Crystal & Space group & System & Method & Remark & Result & measured \\
\hline
Ag3Pt5 & Amm2 & - & r2SCAN & - & crystallographic density D$_x$ 16.90 g/cc; average nearest-neighbor distance 2.737 Å; length of lattice vector a 4.691 Å; b lattice parameter 5.546 Å; lattice parameter c 9.814 Å; avg. NN distance at the Pt site (12 neighbors) 2.826 Å & - \\
In$_2$PtZn & No. 194 & - & r2SCAN & - & crystallographic density D$_x$ 10.52 g/cc; average nearest-neighbor distance 2.759 Å; length of lattice vector a 4.516 Å; lattice parameter c 8.760 Å; avg. NN distance at the Pt site (11 neighbors) 2.873 Å & - \\
PbSeSnTe & No. 160 & - & PBEsol & - & elastic stiffness constant C$_{44}$ 48.58 GPa; VRH Poisson's ratio 0.250; v$_L$ (polycrystal) 3.470 km s⁻¹; shear sound speed (polycrystalline) 2.004 km s⁻¹; Debye temperature from elastic constants 213.9 K & PbSeSnTe (alloy, Fm-3m): Debye temperature 180 K (from elastic constants, from measured sound speeds) \\
AlBa$_2$O$_6$Ta & No. 225 & - & WC & - & average electron effective mass 0.86 mₑ & - \\
TiSiC2 & P63mc & - & PBEsol & - & elastic stiffness constant C$_{13}$ 129.1 GPa; elastic stiffness constant C$_{33}$ 246.2 GPa; elastic stiffness constant C$_{44}$ 54.08 GPa; VRH Poisson's ratio 0.320; v$_L$ (polycrystal) 8.957 km s⁻¹; shear sound speed (polycrystalline) 4.610 km s⁻¹ & - \\
Cu$_4$LaZn$_2$ & No. 139 & - & LDA & - & density of states N(E) averaged over approximately E$_F$ ± 0.2 eV 0.396 states/eV per atom & - \\
HgRhNiIn & F-43m & on the lattice of MgRhNiIn & r2SCAN+rVV10 & - & net magnetic moment μ 0.00 μ_B/atom & - \\
SrSn2SbAs & C2/m & - & HSE06 & - & theoretical energy band gap 0.00 eV & - \\
HgZnSe2 & P63mc & - & Stillinger-Weber (force field) & - & VRH shear modulus G 22.50 GPa; modulus of elasticity (Hill average) 59.88 GPa; elastic stiffness constant C$_{11}$ 100.4 GPa; elastic stiffness constant C$_{12}$ 47.19 GPa; elastic stiffness constant C$_{13}$ 38.57 GPa; elastic stiffness constant C$_{33}$ 84.49 GPa & - \\
AgAuCaY & No. 216 & - & OFR2 & - & formation enthalpy -0.55 eV per atom & - \\
LaSn$_2$ & No. 141 & - & r2SCAN & - & volume per atom 31.0 Å3/atom & - \\
PTa & No. 62 & - & AM05 & - & volume per atom 15.6 Å3/atom & - \\
Lu2Sc2S4Br3Cl & Fmm2 & - & HSE06+D3 & - & theoretical energy band gap 3.33 eV & - \\
AlBNSb & Pmm2 & - & PBEsol & - & density of states N(E) averaged over approximately E$_F$ ± 0.2 eV 0.255 states/eV per atom; mean Fermi speed 7.085 10⁵ m/s & - \\
LiSTeY & No. 156 & - & HSE06 & - & volume per atom 26.5 Å3/atom & - \\
Cu$_6$InRh$_3$Sn$_2$ & No. 12 & - & optPBE-vdW & - & density of states N(E) averaged over approximately E$_F$ ± 0.4 eV 0.406 states/eV per atom; alloy formation enthalpy from the P4/mmm parent compounds RhCu$_2$In and RhCu$_2$Sn -6.233 meV per atom & - \\
BaCaSr$_4$ & No. 123 & - & WC & - & minimum optical phonon frequency ω$_{min}$ at the Γ point (imaginary modes negative) 53.81 cm^-1 & - \\
Br$_5$ClGe$_2$Sr & No. 8 & - & LDA & doubtful: it includes the strain energy of another functional's geometry & formation enthalpy -1.37 eV per atom & - \\
Hf2TaC2 & R-3m & on the lattice of Hf2ZrC2 & PBEsol & - & average nearest-neighbor distance 2.259 Å; avg. NN distance at the Ta site (6 neighbors) 2.295 Å & - \\
CuFePd$_2$ & No. 123 & +1.5% uniaxial strain along [001] & optPBE-vdW & - & volume per atom 14.0 Å3/atom & - \\
Zr6WPt & I4/mmm & -2.4% uniaxial strain along [110], other dimensions held & AM05 & - & density of states N(E) averaged over approximately E$_F$ ± 0.2 eV 1.105 states/eV per atom & - \\
YMnAl$_2$ & Cmcm & - & HSE06 & without LO-TO splitting & highest Γ-point phonon frequency 356 cm^-1 & - \\
CdHgMgMnO$_4$ & No. 8 & - & HSE06 & not the ground state & net magnetic moment μ 0.62 μ_B/atom & - \\
AlCo$_2$Ta & No. 225 & -0.75% biaxial strain in the (001) plane & HSE06 & - & density of states N(E) averaged over approximately E$_F$ ± 0.2 eV 0.145 states/eV per atom; spin polarization near E$_F$ 91.48 %; largest single-site spin moment (m$_{max}$) 1.365 μ_B; strain energy 1.665 meV per atom; average in-plane stress (σ$_{xx}$ + σ$_{yy}$)/2 (tensile > 0) -2.688 GPa & unstrained AlCo2Ta (Fm-3m): ordered moment 0.75 μB (for Co) \\